## tetragonal GdTiO2S in P4/mmm, no. 123
DFT-PBE results
volume: 15 Å³/atom

## orthorhombic iron(II) selenate (FeSeO4) in Cmcm, no. 63
DFT-PBEsol results
remark: not the ground state
volume: 11 Å³/atom

## hexagonal CdZnSe2 in P63mc, no. 186, (0001)-plane biaxial strain: -1.5%
PET-OMat-S (machine-learned potential) results
volume: 26 Å³/atom

## tetragonal Ge5SiN8 in I-4, no. 82, (001)-plane biaxial strain: +0.5%
PET-OMat-S (machine-learned potential) results
volume: 11 Å³/atom

## SnO2 in R32
PET-OMat-S (machine-learned potential) results
volume: 27 Å³/atom
lab value: SnO2 (P42/mnm): volume = 11.92 Å³/atom (diffraction)

## tetragonal WReO6 in P4/mmm, no. 123
DFT-PBE results
volume: 14 Å³/atom

## trigonal lanthanum scandate (LaScO3) in P3m1, no. 156
SevenNet-0 (machine-learned potential) results
volume: 14 Å³/atom
lab value: LaScO3 (Pnma): volume = 13.31 Å³/atom (diffraction)

## trigonal SnSi7C8 in P3m1, no. 156, (0001)-plane biaxial strain: -1.6%
PET-OMAD-S (machine-learned potential) results
volume: 11 Å³/atom

## orthorhombic HfZr3S8 in Amm2, no. 38
DFT-PBEsol results
volume: 20 Å³/atom

## hexagonal FeCo9 in P-6m2, no. 187, external pressure of 6 GPa
MACE-MPA-0 (machine-learned potential) results
volume: 11 Å³/atom

## orthorhombic SnGeN2 in Ima2, no. 46, (001)-plane biaxial strain: +1.5%
PW91 results
volume: 15 Å³/atom

## Pb3SnO in Pm-3m
LAK results
volume: 28 Å³/atom

## C15 Pt2Y
DFT-PBE results
volume: 19 Å³/atom
lab value: volume = 18.12 Å³/atom (diffraction)

## trigonal Cd8S3Te5 in P3m1, no. 156
DFT-PBEsol results
volume: 31 Å³/atom

## InAl4P5 in R3m
GFN1-xTB (tight binding) results
volume: 22 Å³/atom

## rhombohedral SbFeO3 in R3m, no. 160
SevenNet-l3i5 (machine-learned potential) results
volume: 14 Å³/atom

## trigonal TaWCN in P3m1, no. 156
DFT-r2SCAN results
volume: 11 Å³/atom

## tetragonal LiCsBr2 in P4/mmm, no. 123
DFT-PBE results
volume: 32 Å³/atom

## Ca2GaSbO6 in P4/mmm
DFT-r2SCAN results
volume: 12 Å³/atom

## orthorhombic Ti4CN3 in Cmmm, no. 65
DFT (LDA) results
volume: 9 Å³/atom

## InTaN2F2 in P-4m2
DFT-PBE results
volume: 12 Å³/atom

## 1T-ferrous chloride
vdW-DF results
volume: 23 Å³/atom
lab value: FeCl2 (R-3m): volume = 21.91 Å³/atom (diffraction)

## orthorhombic Mn2AuPd in Pmmm, no. 47
DFT-r2SCAN results
volume: 15 Å³/atom

## trigonal zinc silicon nitride (ZnSiN2) in P3m1, no. 156, (0001)-plane biaxial strain: +2.25%
DFT-PBEsol results
volume: 11 Å³/atom

## tetragonal AgFeNbO4 in P4122, no. 91
PBE+U results
volume: 13 Å³/atom

## orthorhombic In2Ga2AlN5 in Imm2, no. 44, (001)-plane biaxial strain: +2%
DFT-PBEsol results
volume: 13 Å³/atom

## tetragonal BaSr2Ge3O9 in P4/mmm, no. 123
DFT-PBEsol results
volume: 11 Å³/atom

## monoclinic TiSnTe4 in P2/m, no. 10, external pressure of 4 GPa
PBE+D3(BJ) results
volume: 26 Å³/atom

## wurtzite cadmium telluride in P63mc, no. 186
DFT-PBEsol results
volume: 34 Å³/atom
lab value: CdTe (F-43m): volume = 34.01 Å³/atom (diffraction)

## NbW3S8 in Pmm2, -1.2% uniaxial strain along [001]
PBE+D3(BJ) results
volume: 17 Å³/atom

## K2CaSiO4 in I-42m
SevenNet-0 (machine-learned potential) results
volume: 17 Å³/atom

## NaAuCl2 in P4/mmm
DFT (LDA) results
volume: 20 Å³/atom